* half-Heusler LuNiSb in F-43m: DFT (PBEsol) cell parameter a 6.174 Å, theoretical density 10.03 g cm⁻³, mean nearest-neighbor separation 2.674 Å; vs lab value: a = 6.219 Å (diffraction)
* germanium monosulfide (GeS), ultrathin sheet: DFT (PBEsol) (remark: doubtful: it relaxed to a cell whose proportions differ from the given one's by over 8%) EA 3.32 eV
* Fe5B2Si in I4/mcm, +1.5% uniaxial strain along [001]: PET-OMat-S (machine-learned potential) V/N 9.8 Å³ per atom
* ordered Hg0.5Zn0.5S in P3m1: PET-OMat-S+D3(BJ) (machine-learned potential) (remark: without LO-TO splitting) maximum zone-center phonon frequency (no LO-TO splitting) 327 cm-1
* Zr2RbPCl6 in P4/mmm: DFT (PBE) (remark: doubtful: it includes the strain energy of another functional's geometry) formation energy -1.02 eV/atom
* Sn2HfGeSi2N8 in Cm, +1.6% uniaxial strain along [001], other dimensions held: SevenNet-0+D3(BJ) (machine-learned potential) strain energy per atom 3.041 meV atom⁻¹, uniaxial stress (tension positive) 5.391 GPa
* Al2InN3 in P-3m1, +1% biaxial strain in the (0001) plane: DFT (PBE) effective mass of electrons 0.35 m0
* Fe2OTe, ultrathin sheet: DFT (PBEsol) (remark: doubtful: the cells may differ in a second way, such as a distortion that only some of them made, so their differences needn't come from the stated change) electron work function 4.56 eV
* WHfLi2O6 in R3, +3% shear strain between [0001] and [1-100]: SevenNet-0 (machine-learned potential) strain energy per atom 2.628 meV atom⁻¹, tangential stress 2.503 GPa
* NiMn2Nb in R-3m: DFT (PBE) formation energy 0.04 eV/atom
* ZnSn2CaO4 in P4mm, at 2 GPa: r2SCAN+D3(BJ) calculated electronic band gap 1.61 eV
* ferroelectric LiNbO3 in R3c, -1.6% uniaxial strain along [0001]: PET-OMat-S+D3(BJ) (machine-learned potential) V/N 10.6 Å³ per atom; vs lab value: unstrained LiNbO3 (R3c): volume 10.63 Å³/atom (293 K, diffraction)
* ZrCdCSe in P3m1: PET-OMAD-S+D3(BJ) (machine-learned potential) arithmetic mean of the Voigt and Reuss shear moduli 15.61 GPa, polycrystalline Young's modulus (Hill) 42.74 GPa, elastic constant C11 75.71 GPa, elastic constant C12 42.31 GPa, elastic constant C13 41.01 GPa, elastic constant C33 90.16 GPa
* ScHO2 in P6_3/mmc: MACE-MPA-0+D3(BJ) (machine-learned potential) energy difference ΔE with respect to the R-3m phase -0.55 meV atom⁻¹
* langasite-type Ba3Ga3Si2NbO14, +5.4% shear strain between [1-100] and [0001]: HSE06@PBE calculated electronic band gap 5.51 eV
* MgHgF4 in Cmmm, +1.6% biaxial strain in the (100) plane: DFT (PBE) (remark: without LO-TO splitting) maximum zone-center phonon frequency (no LO-TO splitting) 444 cm-1
* ordered Mg0.625Cd0.375S in P-4, +1% uniaxial strain along [100]: DFT (PBEsol) strain energy per atom 0.194 meV atom⁻¹, uniaxial stress (tension positive) 0.291 GPa
* Ag2P in P6/mmm: DFT (PBE) (remark: doubtful: the cell is unstable against strain in DFT) elastic constant C11 100.5 GPa, elastic constant C12 117.1 GPa, elastic constant C13 45.38 GPa, elastic constant C33 179.5 GPa, elastic constant C44 -7.61 GPa
* TaTi in P3m1: PET-MAD-S 1.6 (machine-learned potential) formation energy 0.13 eV/atom
* Hf2ScKO6 in Amm2: SevenNet-0 (machine-learned potential) V/N 14.0 Å³ per atom
* LiInO2 in P41212: DFT (LDA) hole effective mass m_h* harmonically averaged over directions 1.285 m0
* CdCu2O4 in Fd-3m: SevenNet-0 (machine-learned potential) V/N 11.8 Å³ per atom
* GaIn2Sc3N6 in R3: DFT (r2SCAN) lowest ω_opt(Γ) (< 0 if imaginary) 107.3 cm-1, mean high-frequency relative permittivity 6.276, polarization-averaged long-wavelength refractive index 2.505
* AlGa5N6 in R3, -0.8% uniaxial strain along [0001]: DFT (PBE) effective mass of electrons 0.19 m0